Computed values

[PBEsol0] Sc₂Ge₂Se₂S₃ (space group P3m1, no. 156), biaxially strained by -1% in the (0001) plane: calculated band gap = 2.00 eV
[GGA-PBE] h-ScN (space group P6₃/mmc, no. 194): calculated band gap = 0.44 eV; vs experiment: ScN (rock salt, Fm-3m): band gap 1.2 eV (ARPES)
[GGA-PBEsol] ZrNb₅N₆ (space group R32, no. 155), biaxially strained by +3% in the (101̄0) plane: calculated band gap = 0.00 eV
[DFT-LDA] Ba₂VNbO₆ (space group P4/mmm, no. 123): calculated band gap = 0.00 eV
[BLYP] Li3AlAs2Mo2O14 (space group P-1), -1.2% uniaxial strain along [001]: calculated band gap = 2.84 eV
[GGA-PBEsol] TaGaAs (space group C2): calculated band gap = 0.00 eV
[HSE] LiLaTi₂O₆ (space group I4̄2m, no. 121), under 3 GPa pressure: calculated band gap = 3.57 eV
[GGA-PBE] MnP-type PtGe (space group Pnma, no. 62), biaxially strained by +0.75% in the (001) plane: calculated band gap = 0.00 eV; vs experiment: unstrained PtGe (Pnma): band gap 0 eV (a metal, no gap)
[GGA-PBE] ZrTi₂TaVN₅ (space group Imm2, no. 44), -1.5% strain applied along the [001] axis: calculated band gap = 0.00 eV
[DFT-LDA] RhPtCu₆ (space group P6̄m2, no. 187): calculated band gap = 0.00 eV
[GGA-PBEsol] W₂MoO₉ (space group P3̄m1, no. 164): calculated band gap = 0.29 eV
[SCAN] GaAl₄P₂Sb₃ (space group R3m, no. 160), biaxially strained by -2.25% in the (101̄0) plane (remark: doubtful: the gap is so narrow that the bands may be crossed or inverted): calculated band gap = 0.11 eV
[rev-vdW-DF2] simple cubic As: calculated band gap = 0.00 eV; vs experiment: As (amorphous): band gap 1.18 eV (300 K)
[GGA-PBE] LuAl3O6 (space group R3), +0.75% biaxial strain in the (11-20) plane: calculated band gap = 4.76 eV
[HSE06@PBE] P-AuBr, uniaxial [100] strain of -2.25%, laterally clamped: calculated band gap = 2.30 eV
[PBE0] Ga₄PAsSb₂ (space group Cm, no. 8), biaxially strained by -3% in the (001) plane: calculated band gap = 1.39 eV
[GGA-PBE] SnSi₃ (space group R3̄m, no. 166): calculated band gap = 0.00 eV
[GGA-PBEsol] GeTi2O6 (space group C2), on the lattice of HfTi2O6: calculated band gap = 3.21 eV
[rSCAN] Nb₂S₃Te (space group P3m1, no. 156): calculated band gap = 0.00 eV
[GGA-PBEsol] NiFe (space group C2/m, no. 12), biaxially strained by +0.75% in the (001) plane: calculated band gap = 0.00 eV
[GGA-PBEsol] WGeSi (space group I4mm, no. 107), (001) biaxial strain, ε∥ = +3%, ε⊥ = 0: calculated band gap = 0.00 eV
[GGA-PBEsol] wurtzite BAs, (0001) biaxial strain, ε∥ = +2%, ε⊥ = 0: calculated band gap = 0.97 eV; vs experiment: unstrained BAs (cubic (zinc blende), F-43m): band gap 1.82 eV (single crystal, 300 K, UV-visible absorption)
[LDA (VWN)] Cr2SeTe (space group P4mm): calculated band gap = 0.00 eV
[GGA-PBE] MoSi₂C₃ (space group Imm2, no. 44), -1.5% strain applied along the [100] axis: calculated band gap = 0.00 eV
[DFT-LDA] TaMoO4 (space group P-421m): calculated band gap = 0.00 eV
[GGA-PBE] calcite CaCO3 (space group R-3c), +1.5% shear strain between [1-100] and [0001]: calculated band gap = 5.06 eV
[HSE06@PBE] WMoO₆ (space group P4mm, no. 99), biaxially strained by +0.75% in the (001) plane: calculated band gap = 1.77 eV
[GGA-PBEsol] Ge₂SeTe (space group Cm, no. 8), uniaxial [010] strain of +1.5%, laterally clamped: calculated band gap = 0.21 eV
[HSE06@PBE] Sn₂SSe₃ (space group P2/m, no. 10), biaxially strained by +1.2% in the (001) plane: calculated band gap = 1.00 eV
[HSE] Al3BSb2As2 (space group Pmm2): calculated band gap = 0.49 eV
[PBE0@PBE] Be₄TeO₇ (space group F4̄3m, no. 216): calculated band gap = 4.02 eV
[rev-vdW-DF2] H (space group Cmce): calculated band gap = 9.13 eV; vs experiment: H2 (solid, P63/mmc): band gap 15.0 eV (solid molecular hydrogen)